* rock-salt MgS (Fm-3m): SevenNet-0 (machine-learned potential) mean atomic volume 17.8 Å³ per atom [observed: volume = 17.61 Å³/atom (diffraction)]
* In3Cu4Au (P-6m2), lattice fixed to that of AuPd4In3: DFT-PBEsol mean distance to the closest neighbouring atom 2.668 Å, ⟨d⟩ from the Cu site to its 12 NNs 2.804 Å
* NiO2 (Fd-3m): DFT (r2SCAN) (remark: doubtful: it includes the strain energy of another functional's geometry) energy difference ΔE with respect to the R-3m phase -4.10 meV atom⁻¹
* SnSSe, atomically thin sheet: HSE06@PBE (remark: doubtful) ionization energy 6.44 eV
* Ga2InP3 (R3), at 3 GPa: DFT-PBE electron effective mass 0.12 mₑ
* SnGe2SiO8 (C2): HSE06@PBE computed minimum direct band gap 4.619 eV
* ordered NbAs0.125P0.875 (C2): DFT-PBE lattice parameter a 4.754 Å, unit cell dimension b 11.46 Å, unit-cell edge length c 9.505 Å, crystal density 6.641 g/cc, mean distance to the closest neighbouring atom 2.537 Å, conventional-cell β 90.24 degrees
* ordered Mg0.5Cd0.5S (P3m1), ε = +4.5% along [11-20], all other strain components zero: BLYP computed electronic band gap 1.63 eV